First-principles data

r2SCAN, harmonic predicts that Ba2PtIrN2 [P4/mmm] has a r2SCAN wavenumber of the lowest Γ-point optical phonon (negative when imaginary) of 49 cm-1, a max. phonon frequency at q = 0 (r2SCAN, without NAC) of 889 cm-1, a lowest wavenumber of the cell-doubling phonons calculated with r2SCAN (negative if imaginary) of 36 cm-1, a r2SCAN most negative phonon frequency (0 if no imaginary modes) of 0 cm-1, a max. phonon freq. (r2SCAN) of 955 cm-1 and a mode-averaged phonon frequency ω_avg from the r2SCAN meta-GGA of 252 cm-1. r²SCAN gives CsMoO2(AsO4) [Fddd] a clamped-ion permittivity ε∞ computed with the r2SCAN functional of 3.28. PBE0 with 15% exact exchange gives InGaS3 [R3m] (share: 15) a band gap calculated using PBE0 with 15% Hartree–Fock exchange of 1.99 eV. In the lab, InGaS3 (P61) shows a band gap of 2.73 eV (imaging spectroscopic ellipsometry). r2SCAN, of the electrons alone, at long wavelengths gives CsPaO3 [Pm-3m] an optical refractive index of 2.140 and a double refraction of 0.000. HSE gives orthorhombic CaZrO3 [Pnma] an E_form of -3.4 eV per atom. Experiment gives it a formation enthalpy of -1766.9 kJ/mol (298 K). time-dependent LDA gives Ba2NpS6 [I-4m2] a main peak position of the TDDFT energy-loss function of 23.0 eV. r2SCAN, from the optical spectrum predicts that YZrN2 [I4_1/amd] has a plasma frequency ωp of the free electrons of 6.05 eV. r²SCAN predicts that GaSeI [Pmn2_1] has a clamped-ion permittivity ε∞ computed with the r2SCAN functional of 5.88. r²SCAN predicts that K5Na5Ga2O8 [Pmc2_1] has a D_calc of 3.09 g/cc, an energy relative to competing phases of 24 meV per atom and a cohesive energy (E_coh) of 3.56 eV per atom. r2SCAN+rVV10, from the optical spectrum gives Lu2GeC [P63/mmc] a plasma frequency ωp of the free electrons of 4.73 eV. r2SCAN+rVV10 predicts that Pt3CuBi8 [R-3] has a D_calc of 12.68 g/cc, an energy relative to competing phases of 55 meV per atom, a cohesive energy (E_coh) of 3.72 eV per atom and an electronic DOS g(EF) of 0.37 per eV per atom. r²SCAN gives YbMg(CO3)2 [R-3] a net magnetization of 0.0 μB per atom. GGA-PBEsol gives BaGaO(BO3) [P3] a maximum longitudinal piezoelectric stress coefficient of 1.65 C/m², a piezoelectric charge coefficient d33 along the direction of its maximum of 72.4 pC/N, a largest g33 over all crystal orientations of 370.2 mV m/N, a max. piezoelectric shear coefficient d_shear of 65.9 pC/N, a hydrostatic piezoelectric coefficient dh of 50.0 pC/N and a maximum thickness-extensional electromechanical coupling k_t² of 48.2 %. HSE predicts that TlCa2SbSe4 [Cmmm] has a theoretical Eg of 0.2 eV. r2SCAN with spin-orbit coupling predicts that Cd2ZnTe3 [Imm2] has a valley splitting at the valence band maximum (r2SCAN) of 0.000 meV. r2SCAN+rVV10 gives Cs2AgHgBr6 [I4/mmm] an E_form of -1.1 eV per atom. r2SCAN+rVV10 predicts that AgSnBSe4 [Pc] has a net magnetization of 0.0 μB per atom. r²SCAN predicts that CdHfF6 [R-3] has a D_calc of 4.91 g/cc. r2SCAN, of the electrons alone, at long wavelengths predicts that RbSbS2 [C2/c] has a double refraction of 0.750. r²SCAN predicts that Hg24Pb17Se11 [Amm2] has a net magnetization of 0.0 μB per atom. r²SCAN gives SrGa2Ge2 [P-3m1] a mean atomic volume of 23 A^3/atom. r2SCAN, for the best-conducting or the mean polarisation predicts that AuCu3-type YIn3 has a lowest plasmon energy (best-conducting or mean polarization) of 12.16 eV. r2SCAN+rVV10 gives LaTh [Fd-3m] an E_form of 0.0 eV per atom. Boltzmann equation in r2SCAN gives MgGaO(BO3) [Pnma] (temperature: 300) an orientation-averaged phonon thermal conductivity at 300 K from r²SCAN Boltzmann transport calculations of 8.04 W/(m K), a smallest principal value of the lattice thermal conductivity tensor at 300 K calculated with the r²SCAN functional of 6.27 W/(m K), a κL,max/κL,min (r2SCAN, 300 K) of 1.7, a mean phonon Γ/ω (r2SCAN, 300 K) of 1.9 % and a ratio of coherence conductivity κc to total lattice thermal conductivity κL at 300 K (BTE with the r2SCAN functional) of 6 %.